Calculations on Rb2PO3F (rubidium monofluorophosphate) [Pnma] with HSE06+D3 yield an enthalpy of formation of -2.58 eV/atom. With Boltzmann equation in r2SCAN+U, we obtain for Ni2CoP2O8 [P21] (remark: without scattering by spins) a r2SCAN+U Boltzmann-transport phonon thermal conductivity anisotropy factor (highest/lowest direction) at T = 300 K of 1.90, a minimum over directions of the lattice thermal conductivity κ_l at 300 K from Boltzmann transport using r2SCAN with a Hubbard U correction of 4.10 W m⁻¹ K⁻¹ and an average κ_lat (r2SCAN+U, 300 K) of 6.00 W m⁻¹ K⁻¹. Calculations on SnAl4Sb2Te [I-42m] with Boltzmann equation in r2SCAN+rVV10 yield a relative coherence contribution to the lattice thermal conductivity at 300 K (BTE, r2SCAN) of 0.46 %, a r2SCAN Boltzmann-transport lattice thermal conductivity anisotropy (highest/lowest direction) at 300 K of 1.15, a minimum principal component of κ_ph(300 K) from the BTE at the r²SCAN level of 24.46 W m⁻¹ K⁻¹, a mean fractional phonon linewidth at T = 300 K from r²SCAN Boltzmann transport calculations of 0.44 % and an orientation-averaged phonon thermal conductivity at 300 K from r²SCAN Boltzmann transport calculations of 26.94 W m⁻¹ K⁻¹. Calculations on In6Se3S2 [R-3m] with r2SCAN meta-GGA yield a line resistivity at 8 nm linewidth and 300 K (square cross-section, r2SCAN with any spin-orbit coupling correction) of 127.3 uOhm cm, a Drude momentum relaxation time of electrons at 300 K in r2SCAN, with any spin-orbit coupling correction included of 7.8 fs, a Ziman resistivity ρ_e-ph at T = 77 K (r²SCAN plus SOC correction, if any) of 21.28 uOhm cm, a r2SCAN plasma frequency of 2.42 eV, a r2SCAN phonon-limited temperature coefficient of resistivity α at 300 K with any correction for spin-orbit coupling of 0.347 % per K and a ρ_max/ρ_min over directions (r2SCAN, SOC-corrected where applicable) of 2.15. Calculations on Sc2GeS4 [Pnma] with HSE06 hybrid DFT yield a net magnetic moment μ of 0.00 Bohr magnetons per atom. Calculations on MoVB2 [Amm2] with anisotropic Eliashberg theory in r2SCAN yield a T_c (anisotropic Eliashberg, r2SCAN, any SOC correction included) of 1.4 K. Calculations on Ga2CS [I-42d] with r2SCAN with the gap of HSE06, with independent particles yield a max. principal RI (λ = 1550 nm) of 2.67. With r2SCANh, we obtain for SnAlAgS4 [Imma] an enthalpy of formation of -0.73 eV/atom. With an optimally tuned hybrid (PBE-based), we obtain for LaNd3Ga4O12 [Pm] an optimally tuned α_SR of 24.6 % and a Wannier spread Ω of the orbital used for tuning of 1.41 Å². With r2SCAN meta-GGA, we obtain for Ca2ZnO3 [P-3m1] a ρ_calc of 4.38 g/cc, an energy relative to the most stable decomposition products of 78 meV/atom and an atomisation energy per atom of 4.96 eV/atom. Calculations on Cu2CaSi [Pnma] with r2SCAN meta-GGA yield a volume of 16.5 A^3/atom. When SrGeTeO6 (P312) is measured, the volume is 13.34 Å³/atom (diffraction). Calculations on SrGeTeO6 [P312] with r2SCAN meta-GGA yield a volume of 13.5 A^3/atom. Calculations on Pd3Te2 [Cmcm] with r2SCAN meta-GGA yield a bulk elastic modulus of 115 GPa. With r2SCAN meta-GGA, we obtain for ZnSnNb2O8 [C2/c] a volume of 11.4 A^3/atom. Calculations on Sn2O3 (tin sesquioxide) [R-3] with r2SCAN with independent particles and HSE06's gap, at 589 nm yield a refractive-index anisotropy Δn at 589 nm (when below the direct energy gap) of 0.051 and a real part of the refractive index at 589 nm (provided the direct gap exceeds the photon energy) of 2.02. With an independent-particle absorption spectrum (r2SCAN, shifted to HSE06's gap), we obtain for Ba3SiO5 (tribarium silicate) [I4/mcm] (gap: HSE06, wavelength: 589, thickness: 500) a theoretical optical absorption edge minus bandgap of 0.51 eV, a n(589 nm) of 1.87 and a birefringence at a wavelength of 589 nm of 0.009. With r2SCAN meta-GGA, we obtain for La3N2S [P-3m1] a net magnetic moment μ of 0.00 Bohr magnetons per atom. Calculations on Ti4MgN5 [I4/m] with r2SCAN meta-GGA yield an enthalpy of formation of -1.81 eV/atom. Calculations on the (101) surface of Na3HgBi [P21/m] with r2SCAN+rVV10 yield a workfunction of 2.39 eV. Calculations on LiThAu [P4/nmm] with r2SCAN meta-GGA yield a net magnetic moment μ of 0.00 Bohr magnetons per atom. With r2SCAN+U, we obtain for VCrO3 [R3c] a MFP above which phonons contribute half of κ_L at 300 K from the Boltzmann transport equation with r²SCAN+U of 62.7 nm and a Γ_4ph/Γ_total of heat-carrying phonons at 300 K (r2SCAN+U, BTE) of 2.1 %. With r2SCAN+rVV10, with independent particles, we obtain for Sn2Zn3Mg2 [R3m] an optical constant k of the film at 248 nm of 2.64 and a film RI at 248 nm of 0.35. Calculations on InCd2AgSe4 [I-42m] with r2SCAN+rVV10 yield a net magnetic moment μ of 0.00 Bohr magnetons per atom. With Boltzmann equation in r2SCAN, with Na's mass set to 1, we obtain for PdNaF3 [Pnma] (temperature: 300, mass of: Na, mass: 1.0) a mean phonon Γ/ω at 300 K (r2SCAN BTE, atomic mass of one species altered) of 15.31 %. Calculations on Al2Mg3N4 [C2/c] with r2SCANh (remark: without LO-TO splitting) yield an ω_max(Γ) of 810 cm^-1. Calculations on V2Ni2SrO8 [I41cd] with r2SCAN+U yield a shear modulus of 52 GPa and a modulus of elasticity in tension of 132 GPa. When PtZrGe (Pnma) is measured, the volume is 16.91 Å³/atom (295 K, diffraction). Calculations on PtZrGe [Pnma] with HSEsol yield a volume of 16.6 A^3/atom. With r2SCAN meta-GGA, we obtain for cubic magnesium peroxide an electronic dielectric constant of 2.85, a lowest zone-center optical phonon frequency of 227 cm^-1, a highest zone-centre vibrational frequency including the LO shift of 909 cm^-1 and an average polar-mode frequency ⟨ω⟩ of 370 cm^-1. Measurements on CrTaO4 (alloy, P42/mnm) find a shear modulus of 107 GPa and a Young's modulus of 268 GPa. Calculations on CrTaO4 (chromium tantalate) [P2/c] with r2SCAN+U yield a shear modulus of 101 GPa and a modulus of elasticity in tension of 263 GPa. Calculations on In3CuSb2Te2 [P-4m2] with Boltzmann equation in r2SCAN+rVV10 yield a relative coherence contribution to the lattice thermal conductivity at 300 K (dispersion-corrected r2SCAN) of 1.07 %, a r2SCAN Boltzmann-transport lattice thermal conductivity anisotropy (highest/lowest direction) at 300 K of 1.29, a minimum principal component of κ_ph(300 K) from the BTE at the r²SCAN level of 5.83 W m⁻¹ K⁻¹, a mode-averaged phonon linewidth normalized by frequency at 300 K in r2SCAN with van der Waals corrections of 1.4 % and an orientation-averaged phonon thermal conductivity at 300 K from r²SCAN Boltzmann transport calculations of 6.97 W m⁻¹ K⁻¹. With DD-r2SCANH with spin-orbit coupling, we obtain for Sr2ZnSi2O7 (strontium zinc silicate) [P-421m] a lowest direct band-to-band transition energy minus band gap in DD-r2SCANH of 0.43 eV. With r2SCAN meta-GGA, we obtain for Ta2Zr3C5 [R-3m] a ρ_calc of 9.47 g/cc, an energy relative to the most stable decomposition products of 6 meV/atom, an atomisation energy per atom of 8.02 eV/atom and a N(E_F) of 0.24 per eV per atom.